First-principles data

FeKO<sub>2</sub> in C2/c, No. 15 by r2SCAN+U => V/N 17.7 Å³/atom [lab value: FeKO2 (Pbca): volume = 15.55 Å³/atom (diffraction)]
Mo3Mn in Pm-3n by r²SCAN => V/N 15.0 Å³/atom
As<sub>2</sub>CaO<sub>6</sub> in R3, No. 146 by r²SCAN => V/N 12.3 Å³/atom
EuNaNb<sub>2</sub>O<sub>6</sub> in Fm-3m, No. 225 by r²SCAN => V/N 12.7 Å³/atom
Ta3Al3Bi4 in C2/m by r2SCAN+rVV10 => V/N 24.0 Å³/atom
Se<sub>2</sub>Ti in R-3c, No. 167 by rev-vdW-DF2 => V/N 22.7 Å³/atom [lab value: Se2Ti (P-3m1): volume = 21.60 Å³/atom (diffraction)]
Ca<sub>3</sub>NbO<sub>5</sub> in P2<sub>1</sub>/c, No. 14 by r²SCAN => V/N 13.1 Å³/atom
Ge<sub>4</sub>Mn<sub>3</sub>Sr<sub>2</sub>Zn in P-4m2, No. 115 by r²SCAN => V/N 20.3 Å³/atom
La6TaWReO15 in Pmmm, no spin by r²SCAN => V/N 15.2 Å³/atom
La2NI3 in P-1 by vdW-DF-cx => V/N 33.6 Å³/atom
Ti2O3 in Fddd by r²SCAN => V/N 10.6 Å³/atom [lab value: Ti2O3 (R-3c): volume = 10.53 Å³/atom (diffraction)]
MgO<sub>6</sub>SSr<sub>2</sub> in P-1, No. 2 by r²SCAN => V/N 13.1 Å³/atom
AuBiF<sub>2</sub>O in P2<sub>1</sub>/m, No. 11, spin polarization neglected by r2SCAN+rVV10 => V/N 15.5 Å³/atom
CNi in P-3m1, No. 164 by r2SCAN+rVV10 => V/N 10.1 Å³/atom
FeGeRh in P-62m, No. 189 by r²SCAN => V/N 14.1 Å³/atom
Bi<sub>2</sub>Rh in P-1, No. 2 by r2SCAN+rVV10 => V/N 25.4 Å³/atom [lab value: Bi2Rh (P21/c): volume = 24.14 Å³/atom (diffraction)]